PBEsol gives Co2OS (space group R-3m, rhombohedral) (magnetic moments reversed on every other (0001) plane) a lattice constant a of 2.900 Å, a lattice constant c of 17.04 Å, a density of 6.661 g/cm³ and a mean distance to the nearest neighbour of 2.159 Å.
PBEsol gives Ta5NbN6 (space group Cm) (+3% uniaxial strain along [100]) a lattice constant a of 10.36 Å, a lattice constant b of 5.764 Å, a lattice constant c of 5.184 Å, a density of 13.14 g/cm³, a mean distance to the nearest neighbour of 2.082 Å and a shortest distance from Nb to its first shell of neighbours of 2.164 Å.
r2SCAN gives tetragonal LiH2N a lattice constant a of 4.938 Å, a lattice constant c of 10.27 Å, a density of 1.219 g/cm³, a mean distance to the nearest neighbour of 1.283 Å, a shortest distance from H to its first shell of neighbours of 1.018 Å and a longest distance from H to its first shell of neighbours of 1.021 Å. Experimentally, LiH2N (I-4) has a = 5.01, c = 10.22 Å (tetragonal) and a density of 1.18 g/cm³ (298 K).
r2SCAN gives Ga2Al3PSb4 (space group R3m) (-1% biaxial strain in the (0001) plane) a lattice constant a of 4.216 Å, a lattice constant c of 52.46 Å, a density of 4.555 g/cm³, a mean distance to the nearest neighbour of 2.558 Å, a shortest distance from Ga to its first shell of neighbours of 2.608 Å and a longest distance from Ga to its first shell of neighbours of 2.644 Å.
PBE predicts that AgNaO (space group I4/mmm, tetragonal) (uniaxial strain ∥ [001]: -2%) has a lattice constant a of 9.593 Å, a lattice constant c of 4.599 Å, a density of 4.609 g/cm³, a mean distance to the nearest neighbour of 2.163 Å, a shortest distance from Na to its first shell of neighbours of 2.321 Å and a longest distance from Na to its first shell of neighbours of 2.406 Å. When unstrained AgNaO (I4/mmm) is measured, a = 9.52, c = 4.617 Å.
PBE gives MgZn3O4 (space group Amm2) (-2% uniaxial strain along [010]) a lattice constant a of 3.322 Å, a lattice constant b of 7.770 Å, a lattice constant c of 7.930 Å, a density of 4.616 g/cm³, a mean distance to the nearest neighbour of 1.967 Å and a shortest distance from Zn to its first shell of neighbours of 1.968 Å.
PBEsol gives Ti2SiGe (space group Pmmm) (-3% uniaxial strain along [001]) a lattice constant a of 3.667 Å, a lattice constant b of 3.792 Å, a lattice constant c of 4.231 Å, a density of 5.545 g/cm³, a mean distance to the nearest neighbour of 2.637 Å and a shortest distance from Ge to its first shell of neighbours of 2.637 Å.
r2SCAN gives Pb4C3Ge (space group P-4m2, tetragonal) (+1% (001) biaxial strain) a lattice constant a of 3.916 Å, a lattice constant c of 11.48 Å, a density of 8.841 g/cm³, a mean distance to the nearest neighbour of 2.387 Å, a shortest distance from Ge to its first shell of neighbours of 2.708 Å and a longest distance from Ge to its first shell of neighbours of 2.708 Å.
LDA predicts that Hg4Te3Se (space group P-43m, cubic) has a lattice constant a of 6.364 Å, a density of 8.143 g/cm³, a mean distance to the nearest neighbour of 2.714 Å, a shortest distance from Se to its first shell of neighbours of 2.671 Å and a longest distance from Se to its first shell of neighbours of 2.671 Å.
PBE gives AlInGa2Sb4 (space group Pm) (-1.6% biaxial strain in the (001) plane) a lattice constant a of 6.213 Å and a lattice constant b of 4.398 Å.
PBE+D3(BJ) predicts that Zr2TiSnTe8 (space group P2/m) (+3% uniaxial strain along [100]) has a lattice constant a of 6.590 Å, a lattice constant b of 7.882 Å, a lattice constant c of 6.762 Å, a density of 6.477 g/cm³, a mean distance to the nearest neighbour of 2.822 Å and a shortest distance from Te to its first shell of neighbours of 2.748 Å.
PBEsol predicts that Al8NiCuMo2 (space group P4/mmm, tetragonal) has a lattice constant a of 6.105 Å, a lattice constant c of 5.525 Å, a density of 4.274 g/cm³ and a mean distance to the nearest neighbour of 2.540 Å.
PBE predicts that IrTiSr2S6 (space group I4/m, tetragonal) (pressurized to 6 GPa) has a lattice constant a of 6.164 Å, a lattice constant c of 10.29 Å, a density of 5.161 g/cm³, a mean distance to the nearest neighbour of 2.465 Å, a shortest distance from Ir to its first shell of neighbours of 2.326 Å and a longest distance from Ir to its first shell of neighbours of 2.482 Å.
PBEsol predicts that NbZr2CN2 (space group Pm, monoclinic) has a lattice constant a of 5.246 Å, a lattice constant b of 2.995 Å, a lattice constant c of 5.404 Å, a density of 6.970 g/cm³ and a mean distance to the nearest neighbour of 2.177 Å.
PBEsol predicts that TaTiSi2 (space group Pmm2, orthorhombic) has a lattice constant a of 3.511 Å, a lattice constant b of 3.770 Å, a lattice constant c of 4.493 Å, a density of 7.957 g/cm³ and a mean distance to the nearest neighbour of 2.584 Å.
PBE+U predicts that In3MnF6 (space group P4/mnc) has a lattice constant a of 6.233 Å and a lattice constant c of 8.939 Å.
PBEsol predicts that Ni3Pt3Fe2 (space group P4mm, tetragonal) (+0.75% (001) biaxial strain) has a lattice constant a of 3.774 Å, a lattice constant c of 7.101 Å, a density of 14.34 g/cm³, a mean distance to the nearest neighbour of 2.517 Å, a shortest distance from Pt to its first shell of neighbours of 2.547 Å and a longest distance from Pt to its first shell of neighbours of 2.750 Å.
PBE predicts that Ga4PAs2Sb (space group Cm, monoclinic) has a lattice constant a of 13.61 Å, a lattice constant b of 4.106 Å, a lattice constant c of 7.114 Å, a density of 4.934 g/cm³, a mean distance to the nearest neighbour of 2.459 Å and a β of the conventional cell of 100.0 °.
r2SCAN predicts that SrMg3 (space group P63/mmc) (+0.75% biaxial strain in the (0001) plane) has a lattice constant a of 7.304 Å, a lattice constant c of 5.267 Å, a density of 2.191 g/cm³, a mean distance to the nearest neighbour of 3.283 Å, a shortest distance from Mg to its first shell of neighbours of 3.195 Å and a longest distance from Mg to its first shell of neighbours of 4.109 Å.
PBEsol predicts that InGa2Al3P6 (space group Pm) (+1% biaxial strain in the (010) plane) has a lattice constant a of 5.565 Å, a lattice constant b of 3.883 Å, a lattice constant c of 11.86 Å, a density of 3.375 g/cm³, a mean distance to the nearest neighbour of 2.386 Å and a shortest distance from Ga to its first shell of neighbours of 2.368 Å.
rev-vdW-DF2 predicts that NbFeSe4 (space group P-6m2, hexagonal) (+2.4% (0001) biaxial strain) has a lattice constant a of 3.473 Å, a lattice constant c of 12.09 Å, a density of 6.111 g/cm³, a mean distance to the nearest neighbour of 2.529 Å, a shortest distance from Fe to its first shell of neighbours of 2.446 Å and a longest distance from Fe to its first shell of neighbours of 2.446 Å.
PBEsol predicts that CoMgF4 (space group Cmmm, orthorhombic) has a lattice constant a of 6.547 Å, a lattice constant b of 6.576 Å, a lattice constant c of 3.116 Å, a density of 3.942 g/cm³ and a mean distance to the nearest neighbour of 1.992 Å.
PBE gives ErNi10Si2 (space group P4/nmm) a lattice constant a of 8.142 Å and a lattice constant c of 4.659 Å. As measured, ErNi10Si2 (P4/nmm) has a = 8.168, c = 4.656 Å (diffraction).
PBEsol predicts that cubic SrTiO3 (space group Pm-3m) (-1.6% uniaxial strain along [111]) has a lattice constant a of 3.886 Å, a density of 5.195 g/cm³, a mean distance to the nearest neighbour of 2.100 Å, a shortest distance from O to its first shell of neighbours of 1.943 Å, a longest distance from O to its first shell of neighbours of 1.943 Å and a mean transverse strain of 0.402 %. In the lab, unstrained SrTiO3 (Pm-3m) shows a = 3.91 Å (single crystal, 298 K, (110)-oriented substrate, X-ray diffraction). In the lab, unstrained SrTiO3 (perovskite, Pm-3m) shows a density of 5.12 g/cm³ (from unit-cell volume).